Calculated properties

Compound  Symmetry  Case  Method  Remark  Result  measured
orthorhombic ZnGeN2  Pna21  -1% biaxial strain in the (001) plane  GGA-PBE  -  hole mass (harmonic mean over directions) 0.465 m_e; energy relative to the unstrained cell 2.848 meV/atom; mean in-plane stress, positive in tension -3.834 GPa  -
PbFCl-type zirconium oxysulfide  -  -  DFT-LDA  -  hole mass (harmonic mean over directions) 0.468 m_e  -
SnCdS2  -  sheet  rSCAN  -  hole mass (harmonic mean over directions) 0.600 m_e  -
monoclinic GeSiN$_{2}$O  Cc  (001)-plane biaxial strain: -1.5%  GGA-PBE  doubtful  hole mass (harmonic mean over directions) 2.646 m_e  -
3C-SiC  F-43m  +3% uniaxial strain along [110], other dimensions held  LDA (VWN)  -  hole mass (harmonic mean over directions) 0.495 m_e  unstrained SiC (3C, F-43m): hole mass = 0.45 m_e
orthorhombic K$_{2}$AuAs  Cmcm  (001)-plane biaxial strain: -1%  GGA-PBE  doubtful  hole mass (harmonic mean over directions) 1.340 m_e  -
YScInN3  P3m1  +1.2% shear strain between [11-20] and [0001]  GGA-PBE  doubtful  hole mass (harmonic mean over directions) 0.536 m_e  -
monoclinic BiPb$_{2}$TaO$_{6}$  C2/m  -  r2SCAN meta-GGA  -  hole mass (harmonic mean over directions) 0.478 m_e  -
wurtzite GaN  P63mc  +1.5% biaxial strain in the (0001) plane, other dimensions held  PBE+D3(BJ)  -  hole mass (harmonic mean over directions) 0.357 m_e; energy relative to the unstrained cell 6.966 meV/atom; mean in-plane stress, positive in tension 5.949 GPa  unstrained GaN (P63mc): hole mass = 0.6 m_e (300 K)
orthorhombic InCrO$_{3}$  Pna2$_{1}$  -  PW91  -  hole mass (harmonic mean over directions) 2.317 m_e; largest spin moment on one atom 2.764 μB  InCrO3 (Pnma): ordered moment = 2.5 μB (for Cr, at 1.5 K, by neutron diffraction, on a polycrystal)
trigonal Al2GaInN4  P3m1, No. 156  -  BLYP  -  hole mass (harmonic mean over directions) 0.703 m_e  -
tetragonal Pb$_{2}$HfTiO$_{6}$  P4mm  -  DFT-LDA  -  hole mass (harmonic mean over directions) 0.521 m_e  -
monoclinic yttrium orthoaluminate (YAlO$_{3}$)  Cc  -  GGA-PBE  doubtful  hole mass (harmonic mean over directions) 2.571 m_e  -
trigonal HgZnS$_{2}$  P3m1  -  GGA-PBEsol  -  hole mass (harmonic mean over directions) 0.171 m_e; shear modulus (Hill average) 22.24 GPa; Young's modulus (Hill average) 60.02 GPa; elastic constant C11 91.00 GPa; elastic constant C12 51.01 GPa  -
monoclinic scandium aluminate (ScAlO$_{3}$)  C2/m  -2.25% equibiaxial strain in (001), other strain components zero  GGA-PBEsol  -  hole mass (harmonic mean over directions) 1.971 m_e  -
orthorhombic CaSrTi$_{2}$O$_{6}$  Amm2  (001)-plane biaxial strain: -2%  r2SCAN+D3(BJ)-ATM  -  hole mass (harmonic mean over directions) 1.249 m_e; energy relative to the unstrained cell 11.59 meV/atom; mean in-plane stress, positive in tension -8.147 GPa  -